Formula & Space group & System & lab value & Theory & Cell volume per atom [Å³/atom] \\
\hline
AuAlSnSe4 & P1 & - & - & DFT-PBEsol & 25 \\
hexagonal Pt2In & P63/mmc & - & - & DFT-HSE06 & 17 \\
trigonal V6CrGe & P-3 & - & - & DFT-PBEsol & 13 \\
Nb5Te4 & I4/m & +2% uniaxial strain along [001] & unstrained Nb5Te4 (I4/m): volume = 21.63 Å³/atom (diffraction) & DFT-PBEsol & 21 \\
tetragonal RbMg4Sb3 & P4/mmm & - & - & DFT-r2SCAN & 31 \\
rhombohedral HgMg3S2Te2 & R3m & - & - & MACE-MPA-0 (machine-learned potential) & 29 \\
triclinic C12H8Br2CuN4 & P-1 & - & volume = 12.29 Å³/atom (298 K, diffraction) & rVV10 & 12 \\
monoclinic PtNi3Ge4 & Pm & +4.5% uniaxial strain along [010] & - & DFT-r2SCAN & 14 \\